Calculated properties

delafossite AgAlO2 (space group #166), Ga_Ag defect, on 1 of 7 sublattice sites | r²SCAN | lattice parameter a 2.871 angstrom | lattice constant c 18.48 angstrom | doped-site bond distance d_avg, averaged over the 2 nearest neighbours 2.168 angstrom | atomic volume change ΔΩ/Ω0 -0.020 %
ThCr2Si2-type LaCo2Si2, Ni_Co defect, on 1 of 10 sublattice sites | r²SCAN | lattice parameter a 4.046 angstrom | lattice constant c 9.909 angstrom | doped-site bond distance d_avg, averaged over the 4 nearest neighbours 2.315 angstrom | atomic volume change ΔΩ/Ω0 1.378 %
LaAgSeTe (space group P21/c) | HSE06 | lattice parameter a 6.842 angstrom | cell length b 8.008 angstrom | lattice constant c 7.892 angstrom | β (conventional cell) 95.48 °
Y2IrSi2 (space group #127) | r²SCAN | lattice parameter a 6.497 angstrom | lattice constant c 4.477 angstrom | density 7.490 g/cm^3 | average nearest-neighbour interatomic distance 2.626 angstrom | shortest interatomic distance 2.455 angstrom
Ca3Co2O6 (space group #167) | r²SCAN | lattice parameter a 9.029 angstrom | lattice constant c 10.40 angstrom [observed: a = 9.079, c = 10.381 Å (K4CdCl6 type)]
TiTaMoRu (space group F-43m), Bi substituting for Ta, 1 in 8 | r²SCAN | lattice parameter a 6.314 angstrom | doped-site bond distance d_avg, averaged over the 8 nearest neighbours 2.797 angstrom | atomic volume change ΔΩ/Ω0 1.167 %
CaYPt2 (space group #38) | r²SCAN | lattice parameter a 4.318 angstrom | cell length b 3.887 angstrom | lattice constant c 10.67 angstrom | density 9.627 g/cm^3 | average nearest-neighbour interatomic distance 2.867 angstrom | shortest interatomic distance 2.785 angstrom
Sr2CuO2BrI (space group #107) | r²SCAN | lattice parameter a 4.006 angstrom | lattice constant c 19.32 angstrom | density 5.114 g/cm^3 | average nearest-neighbour interatomic distance 2.524 angstrom | mean Br–neighbor distance (5 nearest neighbors) 3.144 angstrom
ScTe (space group #63) | r²SCAN | lattice parameter a 4.140 angstrom | cell length b 7.168 angstrom | lattice constant c 13.75 angstrom | density 5.618 g/cm^3 | average nearest-neighbour interatomic distance 2.921 angstrom | mean Te–neighbor distance (6 nearest neighbors) 2.944 angstrom [observed: ScTe (hexagonal, P63/mmc): density 5.65 g/cm³ (298 K)]
Sc4RhPd2In (space group #166), Au_Pd defect, on 1 of 8 sublattice sites | r²SCAN | lattice parameter a 4.738 angstrom | lattice constant c 23.15 angstrom | doped-site bond distance d_avg, averaged over the 14 nearest neighbours 3.122 angstrom | atomic volume change ΔΩ/Ω0 0.454 %
Cu3GeO4, slab cut parallel to the (010) plane, thickness ≈ 11 Å, indices referred to the ordered cell | GGA-PBEsol | lattice parameter a 5.208 angstrom | cell length b 6.402 angstrom | average nearest-neighbour interatomic distance 1.839 angstrom | thickness d from the bottommost to the topmost atom 9.437 angstrom
D022 VPt3 (space group I4/mmm), Cu substituting for V, 1 in 8 | r²SCAN (remark: doubtful) | lattice parameter a 3.863 angstrom | lattice constant c 7.876 angstrom | doped-site bond distance d_avg, averaged over the 12 nearest neighbours 2.770 angstrom | atomic volume change ΔΩ/Ω0 -0.194 %
Si6CGe5 (space group #6), H_Ge defect (site 2 of 5), on 1 of 20 sublattice sites | r²SCAN | lattice parameter a 6.522 angstrom | cell length b 3.737 angstrom | lattice constant c 9.297 angstrom | doped-site bond distance d_avg, averaged over the 4 nearest neighbours 2.290 angstrom | atomic volume change ΔΩ/Ω0 -1.634 %
Pt3CuAl8 (space group #12) | GGA-PBEsol | lattice parameter a 7.183 angstrom | cell length b 4.138 angstrom | lattice constant c 13.76 angstrom
AgBGeO4 (space group I-4) | r²SCAN | lattice parameter a 4.878 angstrom | lattice constant c 7.042 angstrom | density 5.060 g/cm^3 | average nearest-neighbour interatomic distance 1.643 angstrom | shortest interatomic distance 1.480 angstrom
MgAl2Se4 (space group #82) | r²SCAN | lattice parameter a 5.771 angstrom | lattice constant c 10.75 angstrom
TiNbV4 (space group F-43m), W substituting for Nb, 1 in 4 | r²SCAN | lattice parameter a 7.071 angstrom | doped-site bond distance d_avg, averaged over the 16 nearest neighbours 2.931 angstrom | atomic volume change ΔΩ/Ω0 -1.009 %
V5S4 (space group I4/m) | r²SCAN | lattice parameter a 8.930 angstrom | lattice constant c 3.168 angstrom [observed: a = 8.988, c = 3.224 Å (diffraction)]
Fe7Ga3 (space group P-1), Zn substituting for Ga (next to 12 Fe), 1 in 9 | GGA-PBEsol | lattice parameter a 3.649 angstrom | cell length b 5.090 angstrom | lattice constant c 6.755 angstrom | doped-site bond distance d_avg, averaged over the 12 nearest neighbours 2.545 angstrom | atomic volume change ΔΩ/Ω0 -0.146 %
La2PdGa10 (space group #139) | r²SCAN | lattice parameter a 4.414 angstrom | lattice constant c 26.06 angstrom | density 7.073 g/cm^3 | average nearest-neighbour interatomic distance 2.647 angstrom | shortest interatomic distance 2.447 angstrom
PtNiS4 (space group #10) | r2SCAN+D3(BJ) | lattice parameter a 4.935 angstrom | cell length b 3.455 angstrom | lattice constant c 5.976 angstrom | density 6.225 g/cm^3 | average nearest-neighbour interatomic distance 2.293 angstrom | β (conventional cell) 90.17 °
MnPt2Cu6 (space group #12) | GGA-PBEsol (remark: not the ground state) | lattice parameter a 11.06 angstrom | cell length b 3.624 angstrom | lattice constant c 5.868 angstrom | density 12.29 g/cm^3 | average nearest-neighbour interatomic distance 2.531 angstrom | β (conventional cell) 108.2 °
stannite Cu2CdSnS4, vanadium-for-cadmium substitution, on 1 of 4 sublattice sites | r²SCAN | lattice parameter a 5.606 angstrom | lattice constant c 10.69 angstrom | doped-site bond distance d_avg, averaged over the 4 nearest neighbours 2.204 angstrom | atomic volume change ΔΩ/Ω0 -0.953 %
MgRhPtAl (space group F-43m), Cu substituting for Rh, 1 in 8 | r²SCAN | lattice parameter a 6.102 angstrom | doped-site bond distance d_avg, averaged over the 8 nearest neighbours 2.640 angstrom | atomic volume change ΔΩ/Ω0 0.198 %